Calculated properties

Compound & Space group & Case & Theory & Remark & Result & experimental value \\
\hline
trigonal Cu$_{2}$FeO$_{2}$F & P$\bar{3}$m1, #164 & - & r2SCAN meta-GGA & - & net magnetic moment μ 0.82 μ_B/atom & - \\
rhombohedral ZrNb$_{3}$C$_{4}$ & R$\bar{3}$m, #166 & - & PET-MAD-S 1.6 (machine-learned potential) & - & formation energy -0.79 eV atom⁻¹ & - \\
rhombohedral MnSbO$_{3}$ & R3m, #160 & -2% (0001) biaxial strain & GGA-PBEsol & - & (0001) out-of-plane strain 1.503 % & - \\
rhombohedral LuGaAl$_{2}$S$_{6}$ & R3, #146 & - & GGA-PBE & - & calculated E$_{g}$^dir 1.792 eV & - \\
Y3BiO4Se2 & Amm2 & -1% biaxial strain in the (010) plane & r2SCAN+rVV10 & - & mean atomic volume 17.3 Å^3/atom & - \\
WC-type NbN & P-6m2 & - & PW91 & - & mean atomic volume 11.0 Å^3/atom & volume 10.44 Å³/atom (diffraction) \\
rhombohedral IrCo$_{3}$GeSi$_{3}$ & R3, #146 & - & PET-OMat-S (machine-learned potential) & - & polycrystalline shear modulus in the Voigt-Reuss-Hill approximation 83.87 GPa; Young's modulus (Voigt–Reuss–Hill average) 220.9 GPa; single-crystal elastic constant C11 309.4 GPa; single-crystal elastic constant C12 146.7 GPa; single-crystal elastic constant C13 137.0 GPa; single-crystal elastic constant C33 352.4 GPa & - \\
rhombohedral Cd$_{3}$Hg$_{2}$S$_{4}$Se & R3m, #160 & - & Stillinger-Weber (force field) & without LO-TO splitting & highest-frequency Γ mode without LO–TO splitting 374 1/cm & - \\
hexagonal Mo$_{3}$CrN$_{4}$ & P$\bar{6}$m2, #187 & -0.8% (0001) biaxial strain & GGA-PBEsol & - & (0001) out-of-plane strain 0.416 % & - \\
FeNbS2Se2 & P-6m2 & - & GGA-PBEsol & - & D(E) averaged from about 0.2 eV below to about 0.2 eV above E$_{F}$ 0.700 states/eV per atom; DOS spin polarization near E$_{F}$ -9.04 %; largest on-site spin moment 1.721 Bohr magnetons & - \\
orthorhombic Hf$_{2}$SnO$_{6}$ & Immm, #71 & - & SevenNet-0 (machine-learned potential) & - & mean atomic volume 11.1 Å^3/atom & - \\
orthorhombic FeAlTiO$_{5}$ & Cmc2$_{1}$, #36 & - & PBE+U & - & net magnetic moment μ 0.62 μ_B/atom & - \\
rhombohedral Al$_{5}$P$_{3}$As$_{2}$ & R3m, #160 & - & GFN1-xTB (tight binding) & - & polycrystalline shear modulus in the Voigt-Reuss-Hill approximation 34.19 GPa; Young's modulus (Voigt–Reuss–Hill average) 88.02 GPa; single-crystal elastic constant C11 122.9 GPa; single-crystal elastic constant C12 46.71 GPa; single-crystal elastic constant C13 37.68 GPa; single-crystal elastic constant C33 130.1 GPa & - \\
monoclinic Na$_{3}$Li$_{2}$Cl$_{5}$ & C2/m, #12 & - & AM05 & - & bulk elastic modulus 25 GPa & - \\
hexagonal AgCuAl$_{2}$ & P$\bar{6}$m2, #187 & -1% (0001) biaxial strain & GGA-PBEsol & doubtful & strain energy 2.059 meV atom⁻¹ & - \\
tetragonal NaMgBi & P4/nmm, #129 & - & r2SCAN meta-GGA & - & mass density 4.909 g/cc; avg. NN distance r$_{NN}$ 3.057 angstrom; a-axis lattice constant 4.716 angstrom; unit cell dimension c 7.795 angstrom; mean Na-site bond distance (CN = 9) 3.514 angstrom & a = 4.712 Å (single crystal, 298 K, single-crystal X-ray diffraction) \\